Computed values

Compound	Space group	Method	Result	lab value
SrP₂O₆	#14	r²SCAN0	computed minimum vertical gap between the valence and conduction bands 8.74 eV; mass per unit volume 3.30 g/cm3; formation energy ΔE_cp relative to the most competing phases -22 meV per atom	SrP2O6 (amorphous): density 3.15 g/cm³ (melt-quenched glass)
BaY₂Se₄	#62	HSE06	computed minimum vertical gap between the valence and conduction bands 2.16 eV	-
CdInAsS	#160	HSE06+D3	computed minimum vertical gap between the valence and conduction bands 1.00 eV; computed electronic band gap E_g with SOC included 0.88 eV; mass per unit volume 5.34 g/cm3; formation energy ΔE_cp relative to the most competing phases 22 meV per atom	-
Rb3NaTe2	Ibam	HSE06	computed minimum vertical gap between the valence and conduction bands 2.56 eV; mass per unit volume 3.30 g/cm3; formation energy ΔE_cp relative to the most competing phases 41 meV per atom	-
olivine-type Mg₂SnSe₄	-	HSE06	computed minimum vertical gap between the valence and conduction bands 2.36 eV	-
black phosphorus (P)	#64	HSE06	computed minimum vertical gap between the valence and conduction bands 0.67 eV	band gap 0.3 eV (orthorhombic layered black phosphorus, electrical measurements)
Mg₇Si₈O₂₂(O₂)	#12	HSE06	computed minimum vertical gap between the valence and conduction bands 5.68 eV	-
CdGa₄Sb₄Se	#8	HSE06	computed minimum vertical gap between the valence and conduction bands 0.77 eV	-
Sr₂CaO₃	#164	HSE06	computed minimum vertical gap between the valence and conduction bands 5.07 eV; computed electronic band gap E_g with SOC included 4.85 eV	-
ZnAlAsS	#160	HSEsol	computed minimum vertical gap between the valence and conduction bands 2.17 eV; mass per unit volume 3.95 g/cm3; formation energy ΔE_cp relative to the most competing phases 5 meV per atom	-
Sr₄SbI₅	#12	HSE06	computed minimum vertical gap between the valence and conduction bands 2.20 eV	-
Na₂AsTe₂	#19	HSE06	computed minimum vertical gap between the valence and conduction bands 1.76 eV; computed electronic band gap E_g with SOC included 1.62 eV	-
Cu2CdSiTe2S2	C2	HSE06	computed minimum vertical gap between the valence and conduction bands 1.66 eV	-
Na₃AlP₂	#72	HSE06	computed minimum vertical gap between the valence and conduction bands 2.32 eV; mass per unit volume 1.95 g/cm3; formation energy ΔE_cp relative to the most competing phases -67 meV per atom	density 1.94 g/cm³ (orthorhombic, calculated from X-ray cell)
Si₂TeS₂	#9	HSE06	computed minimum vertical gap between the valence and conduction bands 2.54 eV	-
YAM (Y₄Al₂O₉)	-	r²SCAN0	computed minimum vertical gap between the valence and conduction bands 7.22 eV; mass per unit volume 4.57 g/cm3; formation energy ΔE_cp relative to the most competing phases 22 meV per atom	density 4.497 g/cm³ (ceramic, 99.5% dense, spark plasma sintered at 1800 C, Archimedes)
chalcopyrite BeSnAs₂	#122	r²SCAN	computed minimum vertical gap between the valence and conduction bands 1.21 eV	-
Ti₃SnO₈	#65	PBE0	computed minimum vertical gap between the valence and conduction bands 4.18 eV; computed electronic band gap E_g with SOC included 4.18 eV; mass per unit volume 5.04 g/cm3; formation energy ΔE_cp relative to the most competing phases 47 meV per atom	-
Ga₄V₂O₉	#12	r²SCAN+U	computed minimum vertical gap between the valence and conduction bands 1.68 eV	-
CaY2Ge4O12	P4/nbm	HSE06	computed minimum vertical gap between the valence and conduction bands 5.31 eV	-
Hg₂BeTe₃	#9	HSE06	computed minimum vertical gap between the valence and conduction bands 1.13 eV; computed electronic band gap E_g with SOC included 0.85 eV; mass per unit volume 7.27 g/cm3; formation energy ΔE_cp relative to the most competing phases 27 meV per atom	-
Na₂PtS₂	#36	HSE06+D3	computed minimum vertical gap between the valence and conduction bands 2.86 eV; mass per unit volume 5.44 g/cm3; formation energy ΔE_cp relative to the most competing phases -30 meV per atom	-
AgIn₂SbTe₂	#119	HSE06+D3	computed minimum vertical gap between the valence and conduction bands 0.63 eV; computed electronic band gap E_g with SOC included 0.39 eV; mass per unit volume 6.04 g/cm3; formation energy ΔE_cp relative to the most competing phases 26 meV per atom	-
CH₂ClF	#4	HSE06	computed minimum vertical gap between the valence and conduction bands 7.74 eV	-